First-principles data

HSEsol run on Rb₂GaH₃ [P-3m1, trigonal] finished: calculated Eg = 1.5 eV
r2SCAN+U run on Ni₄TeO₈ [C2/m, monoclinic] finished: calculated Eg = 0.6 eV
HSE06 run on K₂NaInBi₂ [Ibam, orthorhombic] finished: calculated Eg = 0.6 eV
r2SCAN+rVV10 run on TlMo3Se3 [P63/m] finished: calculated Eg = 0.0 eV; vs experiment: band gap 0 eV (a metal, no gap)
r2SCAN+rVV10 run on BaPb₃ [P6₃/mmc, hexagonal] finished: calculated Eg = 0.0 eV; vs experiment: BaPb3 (R-3m): band gap 0 eV (a metal, no gap)
r2SCAN run on ScHfFe4 [P63mc] finished: calculated Eg = 0.0 eV
HSE06 run on ZrBrCl [R3m] finished: calculated Eg = 1.3 eV
r2SCAN+U run on BaCo₂O₄ [Imm2, orthorhombic] finished: calculated Eg = 1.6 eV
r2SCAN run on CsLi₅S₃ [P4/nmm, tetragonal] finished: calculated Eg = 3.0 eV
r2SCAN run on lead fluoride sulfate [C2/c, monoclinic] finished: calculated Eg = 4.2 eV
r2SCAN run on Li₆BBiN₂ [P1, triclinic] finished: calculated Eg = 1.9 eV
PBEsol run on Ba₄Cu₂S₃ [P-3m1, trigonal] finished: calculated Eg = 0.0 eV